{"compound": "MnSi (manganese silicide)", "space_group": "F-43m, #216", "method": "DFT-LDA", "average volume per atom [A^3/atom]": 17.9, "experiment": "MnSi (P213): volume 11.82 Å³/atom (diffraction)"}
{"compound": "L12 AuCu3", "space_group": "Pm-3m", "system": "+1% uniaxial strain along [001]", "method": "EAM (force field)", "remark": "without LO-TO splitting", "highest-frequency Γ mode without LO–TO splitting [cm^-1]": 229}